Simulation summary

formula & space group & theory & remark & result & observed \\
\hline
Ge$_3$MoO$_6$ & P-1 & r2SCAN+U & - & V/N 13 A^3/atom & - \\
Ga$_2$O$_3$ (gallium oxide) & Immm & DFT (r2SCAN) & - & bulk modulus B$_0$ 182 GPa & Ga2O3 (β, C2/m): bulk modulus 202 GPa \\
HfMn$_2$C$_2$ & P6$_3$/mmc & DFT (r2SCAN) & - & V/N 11 A^3/atom & - \\
cubic perovskite BaMoO3 & Pm-3m & DFT (r2SCAN) & - & maximum on-site magnetic moment 0.82 μB; magnetic polarization J 0.00 T; absolute value of the spin polarization at E$_F$ 0.00 %; energy change from FM to the most stable non-FM ordering -112 meV per magnetic atom & - \\
HfFe$_3$Co$_4$ & Im-3m & DFT (r2SCAN) & - & E$_{form}$ -0.2 eV per atom & - \\
MgFe$_2$Ni$_3$Sb$_3$ & Imm2 & DFT (r2SCAN) & - & V/N 17 A^3/atom & - \\
Bi$_2$B$_9$SeS$_8$ & P-3m1 & r2SCAN+rVV10 & - & V/N 17 A^3/atom & - \\
CaCdVO$_3$Te & P1 & DFT (r2SCAN) & - & V/N 21 A^3/atom & - \\
LuMoO$_4$ & C2/c & r2SCAN+U & - & maximum on-site magnetic moment 0.49 μB; magnetic polarization J 0.00 T; energy change from FM to the most stable non-FM ordering -3 meV per magnetic atom & - \\
In$_2$HfO$_5$ & C2/c & DFT (r2SCAN) & - & ρ$_{calc}$ 7.77 g/cm³; formation energy with respect to competing phases 87 meV atom⁻¹; E$_{coh}$ per atom 5.67 eV per atom & - \\
SbTe$_3$ & R-3m & r2SCAN+rVV10 & - & V/N 33 A^3/atom & - \\
RbCuCoO$_2$ & Pbcn & r2SCAN+U & - & maximum on-site magnetic moment 2.46 μB; magnetic polarization J 0.00 T; energy change from FM to the most stable non-FM ordering -26 meV per magnetic atom & - \\
Cs$_3$Au$_3$Bi$_2$ & R-3m & hybrid DFT (HSE06) & - & calculated minimum direct band gap 1.75 eV; calculated electronic band gap E$_g$ with SOC included 1.42 eV & - \\
GdFeO3-type TbVO$_3$ & - & DFT (r2SCAN) & 4f moments left out & maximum on-site magnetic moment 1.50 μB; magnetic polarization J 0.41 T; energy change from FM to the most stable non-FM ordering 1 meV per magnetic atom & ordered moment 7.89 μB (single crystal, for Tb, 9.5 K, single-crystal neutron diffraction) \\
Ba$_4$CaGe & P2$_1$/m & DFT (r2SCAN) & - & maximum on-site magnetic moment 0.08 μB; magnetic polarization J 0.00 T; absolute value of the spin polarization at E$_F$ 0.00 % & - \\
NbSbSe4 & P21/m & r2SCAN+rVV10 & - & E$_{form}$ -0.6 eV per atom & - \\
Y2IrSe5 & P21/m & r2SCAN+rVV10 & - & magnetization M 0.0 μB per atom & - \\
6H hexagonal perovskite BaOsO$_3$ & - & DFT (r2SCAN) & - & V/N 13 A^3/atom & - \\
Mn2TiO6 & Pc & DFT (r2SCAN) & - & V/N 9 A^3/atom & - \\
Ca$_5$La$_2$O$_6$ & R-3m & r2SCAN0 & the magnetic order is undecided & maximum on-site magnetic moment 0.25 μB; magnetic polarization J 0.11 T; energy change from FM to the most stable non-FM ordering 0.0 meV per magnetic atom & - \\
V$_2$CoH$_6$ & Immm & DFT (r2SCAN) & - & ρ$_{calc}$ 4.90 g/cm³; formation energy with respect to competing phases 53 meV atom⁻¹; E$_{coh}$ per atom 3.26 eV per atom; DOS at the Fermi level 0.24 per eV per atom & - \\
LaBiRuO5 & Pbcn & r2SCAN+rVV10 & the magnetic order is undecided & maximum on-site magnetic moment 1.07 μB; magnetic polarization J 0.22 T; absolute value of the spin polarization at E$_F$ 100 %; energy change from FM to the most stable non-FM ordering 0.0 meV per magnetic atom & - \\
Ba4Mo2TcO12 & R-3m & r2SCAN+U & - & shear modulus 46 GPa; tensile modulus 121 GPa & - \\
SrMnO$_2$(SO$_4$) & P-1 & r2SCAN+U & - & ρ$_{calc}$ 3.95 g/cm³; formation energy with respect to competing phases 88 meV atom⁻¹ & - \\
Ga$_2$IrO$_5$ & C2/c & r2SCAN+rVV10 & - & E$_{form}$ -1.6 eV per atom & - \\
La$_2$In$_3$N$_5$ & Cmc2$_1$ & DFT (r2SCAN) & - & E$_{form}$ -0.6 eV per atom & - \\
FePtInO$_5$ & P-1 & r2SCAN+U & - & magnetization M 0.0 μB per atom & - \\
Bi (bismuth) & P6/mmm & r2SCAN+rVV10 & - & magnetization M 0.0 μB per atom & - \\
MnHf(BO$_3$)$_2$ & R-3 & r2SCAN+U & - & ρ$_{calc}$ 5.65 g/cm³; formation energy with respect to competing phases -1 meV atom⁻¹ & - \\
NiGa3O3 & Pm & DFT (r2SCAN) & - & E$_{form}$ -1.5 eV per atom & - \\
Cs$_3$CoFe$_3$O$_8$ & P1 & hybrid DFT (HSE06) & - & calculated minimum direct band gap 2.80 eV; ρ$_{calc}$ 4.32 g/cm³; formation energy with respect to competing phases 12 meV atom⁻¹ & - \\
KTcO(AsO$_4$) & C2/c & DFT (r2SCAN) & - & ρ$_{calc}$ 4.56 g/cm³; formation energy with respect to competing phases 51 meV atom⁻¹; E$_{coh}$ per atom 4.68 eV per atom & - \\